Calculated properties

Within GW (G0W0 from PBE), alpha-ClNZr is found to have a calculated E_g (direct) of 2.960 eV. As measured, ClNZr (R-3m) has a smallest direct gap of 3.4 eV (at an unstated temperature, by optical absorption). rutile O₂Sn (+2% biaxial strain in the (001) plane, other dimensions held) was studied in PBE+D3 (remark: doubtful: the gap is so narrow that the bands may be crossed or inverted), where its calculated E_g (direct) equals 0.095 eV. Measurements on unstrained O2Sn (P42/mnm) find a band gap of 3.5 eV (approximate). Ge₅N₈Si (F-43m, no. 216) (+2% biaxial strain in the (111) plane) was studied in DFT-PBE, where its calculated E_g (direct) equals 1.579 eV. Within PBE0@PBE, O₃SnZn (R3c, no. 161) (-3.6% biaxial strain in the (0001) plane, other dimensions held) is found to have a calculated E_g (direct) of 4.043 eV. In experiments on unstrained O3SnZn (R3c), the band gap is 3.4 eV.